Simulation summary

As measured, SiC (P63mc) has a Young's modulus of 440 GPa (mixed 4H and 6H, ceramic, 1 wt% C added, 0.22 wt% O in powder, mainly 6H), a C11 of 507 GPa (4H, 298 K, Brillouin scattering), a C12 of 95 GPa (hexagonal (4H, 6H), single crystal, one value given for both 4H and 6H) and a C13 of 56 GPa (hexagonal (4H, 6H), single crystal, one value given for both 4H and 6H). As measured, SiC (α, P63mc) has a shear modulus of 200 GPa. We ran DFT (PBEsol) on 4H-silicon carbide [P63mc, No. 186] (initially P63mc) and found that its shear modulus (Hill average) is 186.0 GPa, its Young's modulus (Hill average) is 436.1 GPa, its elastic constant C11 is 496.8 GPa, its elastic constant C12 is 113.6 GPa and its elastic constant C13 is 57.29 GPa.
When AuIn3PAs3 [Amm2, No. 38] is calculated with SevenNet-l3i5 (machine-learned potential), the shear modulus (Hill average) is 19.68 GPa, the Young's modulus (Hill average) is 52.16 GPa, the Poisson's ratio (Hill average) is 0.325, the longitudinal speed of sound in a polycrystal is 3.562 km/s, the transverse speed of sound in a polycrystal is 1.813 km/s and the elastic Debye temperature is 200.1 K.
We ran DFT (PBEsol) on ordered SnS0.25Se0.5Te0.25 [Pmmm, No. 47] and found that its shear modulus (Hill average) is 24.97 GPa, its Young's modulus (Hill average) is 65.10 GPa, its Poisson's ratio (Hill average) is 0.304, its longitudinal speed of sound in a polycrystal is 3.793 km/s, its transverse speed of sound in a polycrystal is 2.014 km/s and its elastic Debye temperature is 224.1 K.
When ordered Sn0.5Ge0.5 [P63mc, No. 186] is calculated with SevenNet-0 (machine-learned potential), the shear modulus (Hill average) is 11.97 GPa, the Young's modulus (Hill average) is 32.71 GPa, the elastic constant C11 is 57.15 GPa, the elastic constant C12 is 32.55 GPa, the elastic constant C13 is 32.90 GPa and the elastic constant C33 is 58.01 GPa.
When Mg2Mn2N [P4/mmm, No. 123] is calculated with PET-OMat-S (machine-learned potential) (remark: not the ground state), the shear modulus (Hill average) is 47.38 GPa, the Young's modulus (Hill average) is 114.3 GPa, the elastic constant C11 is 132.2 GPa, the elastic constant C12 is 19.23 GPa, the elastic constant C13 is 39.88 GPa and the elastic constant C33 is 121.6 GPa.
Experimentally, NiO (R-3m) has a shear modulus of 90.5 GPa (trigonal, single crystal, 296 K, Hill average from single-crystal constants, ultrasonic pulse), a Young's modulus of 231.9 GPa (single crystal, 298 K, Voigt-Reuss-Hill average of measured pseudocubic elastic constants), a Poisson's ratio of 0.278 (trigonal, single crystal, 296 K, Hill average from single-crystal constants, ultrasonic pulse), a longitudinal speed of sound of 6.58 km/s (trigonal, single crystal, 296 K, Hill average from single-crystal constants, ultrasonic pulse), a transverse speed of sound of 3.651 km/s (trigonal, single crystal, 296 K, Hill average from single-crystal constants, ultrasonic pulse) and a Debye temperature of 571.8 K (trigonal, single crystal, 300 K, from elastic constants, ultrasonic pulse). We ran rigid-ion Morse (force field) on NiO (nickel monoxide) [R-3m, No. 166] and found that its shear modulus (Hill average) is 115.9 GPa, its Young's modulus (Hill average) is 289.8 GPa, its Poisson's ratio (Hill average) is 0.250, its longitudinal speed of sound in a polycrystal is 7.180 km/s, its transverse speed of sound in a polycrystal is 4.145 km/s and its elastic Debye temperature is 654.0 K.
Experimentally, AlSb (F-43m) has a shear modulus of 31.9 GPa, a Young's modulus of 83 GPa (polycrystal, 298 K), a C11 of 89.4 GPa (ZnS type, single crystal, adiabatic), a C12 of 44.3 GPa (cubic ZnS structure) and a C44 of 40.76 GPa. We ran DFT (PBEsol) on AlSb (aluminum antimonide) [F-43m, No. 216] and found that its shear modulus (Hill average) is 29.53 GPa, its Young's modulus (Hill average) is 74.99 GPa, its elastic constant C11 is 81.55 GPa, its elastic constant C12 is 40.63 GPa and its elastic constant C44 is 37.76 GPa.
We ran MACE-MPA-0 (machine-learned potential) on PbZrO2Se [P4/mmm, No. 123] and found that its shear modulus (Hill average) is 45.28 GPa, its Young's modulus (Hill average) is 118.2 GPa, its elastic constant C11 is 244.1 GPa, its elastic constant C12 is 93.84 GPa, its elastic constant C13 is 35.19 GPa and its elastic constant C33 is 143.8 GPa.